## rock-salt PbTe, +1.2% uniaxial strain along [111]
SG4 results
energy relative to the unstrained cell: 0.558 meV/atom
uniaxial stress, positive in tension: 0.465 GPa

## HfSnSe₂Te₂ (C2/m)
r²SCAN+D3(BJ) results
remark: doubtful: it relaxed to a cell whose proportions differ from the given one's by over 8%
bulk modulus: 25 GPa

## RbCsAg₃AuP₂ (Cm)
TM results
volume: 30.9 Å³ per atom

## MnTl₁₂ (Im3̄)
SevenNet-l3i5 (machine-learned potential) results
remark: without LO-TO splitting
highest zone-center phonon frequency: 56 cm⁻¹

## SiSe2 (P63mc)
SCAN+rVV10 results
volume: 21.8 Å³ per atom
experiment: SiSe2 (Ibam): volume = 28.25 Å³/atom (diffraction)

## InGa5As6 (P-4m2)
r2SCAN results
calculated smallest direct gap: 0.690 eV

## Hf₃Ge₃N₈ (R3̄m), +3% biaxial strain in the (11-20) plane
r2SCAN results
volume: 12.1 Å³ per atom

## Na₂AsPS₄ (P1)
TASK results
remark: doubtful
mean electron effective mass: 0.81 electron masses